DFT results

According to GGA-PBE, NaLaSn2O6 (Fm-3m, No. 225) has a calculated Eg (direct) of 1.308 eV. Experiment gives Co (Fm-3m) a saturation moment per atom of 1.7 μB (close-packed cubic). According to GGA-PBE, β-cobalt metal has a net magnetization of 1.66 μB/atom. According to GGA-PBE, hexagonal zinc telluride (P6_3mc, No. 186) (-3% uniaxial deformation along [0001]) has a lowest ω_opt(Γ) (< 0 if imaginary) of 38.02 1/cm. At the MACE-MPA-0 (machine-learned potential) level, Al2SbP (R-3m) shows a V/N of 19.5 Å^3/atom. According to AM05, YSc2InN4 (I4/mmm, No. 139) has a calculated VBM–CBM gap of 0.57 eV. At the rev-vdW-DF2 level, NbWCN (Pmm2, No. 25) (+2.25% [001]/[010] shear strain) shows a calculated VBM–CBM gap of 0.00 eV. In experiments on MgPt (P213), the formation enthalpy is -157 kJ/mol (give or take 0.022, at 298 K, by solution calorimetry). According to GGA-PBE, MgPt (P2_13, No. 198) (remark: doubtful: it includes the strain energy of another functional's geometry) has a formation enthalpy of -0.62 eV/atom. According to PW91, Ba2TiVS6 (P-3m1, No. 164) (biaxial ε∥ = +1.5%, (11-20) plane) (remark: doubtful) has a density of electronic states g(E) within roughly 0.2 eV on either side of the Fermi level of 0.318 states/eV per atom. At the SevenNet-l3i5 (machine-learned potential) level, Ni3Sb (Pm-3m, No. 221) shows a compression modulus of 166 GPa. At the PBE+D3(BJ) level, BiAsSeTe2 (R3m) (on the lattice of BiSbSeTe2) (remark: without LO-TO splitting) shows a highest-frequency Γ mode without LO–TO splitting of 179 1/cm. At the GGA-PBE level, lead zirconate titanate 50/50 (Pb2ZrTiO6) (Pmm2, No. 25) (remark: without LO-TO splitting) shows a highest-frequency Γ mode without LO–TO splitting of 718 1/cm. At the GGA-PBEsol level, strontium titanium oxide (SrTiO3) (P4/mbm, No. 127) (biaxial ε∥ = +1.6%, (110) plane) shows an εzz (z normal to the (110) plane) of -0.900 %.